Mg5S4Se in R3m, #160 by revPBE0 -> V/N 23.8 A^3/atom
Tl3InP2Bi2 in C2, #5 by r²SCAN+D3(BJ) -> mean density of states in a window of roughly ±0.4 eV centred on EF 0.112 states/eV per atom
AuSbS2 in Pnma, #62 by HSE06+D3(BJ) -> electron effective mass m* 0.50 m₀
yttrium scandium gallium nitride (YSc3Ga2N6) in P2/m, #10, lattice parameters set to YSc3In2N6 values by rVV10 (remark: doubtful: the gap is so narrow that the bands may be crossed or inverted) -> calculated minimum direct band gap 0.115 eV
barium bismuth aluminum oxide (BaBi2Al2O7) in R32, #155 by r2SCAN (remark: doubtful) -> directional harmonic mean hole mass ⟨1/mh*⟩⁻¹ 1.734 m₀
Pb4CdS3Se2 in I4mm, #107 by HISS -> calculated minimum direct band gap 1.240 eV
iridium bismuth sulfide (IrBiS) in Pca21, #29 by PET-OMAD-S (machine-learned potential) -> formation energy from the elements -0.30 eV/atom
NaLaSeS in C2/m, #12 by LDA (remark: doubtful) -> electron effective mass m* 0.54 m₀
Ta-Nb-W-Mo compound TaNbWMo in I4/mmm, #139, -1.5% biaxial strain in (001), no Poisson relaxation by HSE06 -> calculated energy band gap 0.00 eV
ZnCdSn2P3As in P1, #1, under biaxial strain of -1% in the (001) plane by DD-r²SCANH -> calculated energy band gap 1.19 eV
mercury cadmium telluride (HgCd3Te4) in I-42m, #121 by r2SCAN -> V/N 35.3 A^3/atom
LiY2AuO2Te2 in P-4m2, #115, uniaxial [100] strain of +1.6% by GW (G₀W₀@HSE06) -> calculated minimum direct band gap 2.303 eV
Ta-W compound Ta4W in I4/m, #87 by r²SCAN+SOC -> calculated energy band gap 0.00 eV
SnSeS4 in P2/m, #10, at p = 4 GPa by PBE0 -> calculated minimum direct band gap 2.713 eV
Al4AsSb3 in Pmm2, #25 by r2SCAN -> V/N 27.7 A^3/atom
ZrSc7Bi4 in I-42m, on the lattice of ZrSc7Sb4 by HSE06 -> mean density of states in a window of roughly ±0.4 eV centred on EF 0.591 states/eV per atom
W-Ir compound W3Ir5 in Amm2, #38 by PBEsol -> V/N 14.5 A^3/atom
rutile GeO2 in P42/mnm, #136 by PBEsol -> lowest Γ-point phonon frequency excluding acoustic modes (imaginary reported as negative) 148.4 cm^-1, average high-frequency dielectric constant 4.465, directionally averaged long-wavelength refractive index 2.113, optical birefringence (extraordinary minus ordinary) 0.072 [measured: electronic permittivity = 4.4 (along c), refractive index = 2.05 (tetragonal, rutile); GeO2 (hexagonal, P3121): size of the birefringence = 0.04]
SnZnS2 in R3m by LDA -> electron effective mass m* 0.43 m₀
aluminum rhodium silicide (AlRh6Si4) in P-6m2, #187 by BLYP -> formation energy from the elements -0.60 eV/atom
Ba-Ga compound Ba5Ga in P4/mmm, #123 by PBEsol -> formation energy from the elements -0.11 eV/atom
HfTi3Si2C6 in P3m1, #156 by PBEsol -> directional harmonic mean hole mass ⟨1/mh*⟩⁻¹ 1.650 m₀, elastic stiffness constant C11 294.4 GPa, elastic stiffness constant C12 124.0 GPa, elastic stiffness constant C13 116.2 GPa, elastic stiffness constant C33 290.9 GPa
Ga2Al2Te3S3 in Cm, #8 by rVV10 -> V/N 25.2 A^3/atom
barium scandium copper selenide (BaScCuSe3) in Cmcm, #63 by PBEsol -> lowest Γ-point phonon frequency excluding acoustic modes (imaginary reported as negative) 55.15 cm^-1
Cu4SnSiS6 in Cm, #8 by PBEsol -> V/N 18.3 A^3/atom
Sc3In3GaN7 in R3m, +0.5% biaxial strain in the (0001) plane by PET-OMat-S (machine-learned potential) -> V/N 12.0 A^3/atom
AlSbSiSe in P3m1, #156 by SCAN+rVV10 -> formation energy from the elements -0.31 eV/atom
silver manganese oxide (AgMnO2) in C2/m, #12, under biaxial strain of +2% in the (100) plane by mBEEF (remark: not the ground state) -> maximum local spin moment 3.766 μB
CaCu2Te2 in P-3m1 by PBEsol -> electron effective mass m* 0.42 m₀
YSeO3F in P21/m, #11, uniaxial [100] strain of -0.75% by r²SCAN+D3(BJ)-ATM -> V/N 16.5 A^3/atom
FrCs2K3Br6 in C2/m by r2SCAN -> calculated density 3.529 g/cm3, avg. NN distance rNN 3.409 Å, lattice parameter a 8.494 Å, lattice parameter b 14.71 Å, lattice parameter c 8.653 Å, cell angle beta (conventional cell) 109.1 °
PtAlPb in F-43m by PET-OMAD-S (machine-learned potential) -> formation energy from the elements -0.34 eV/atom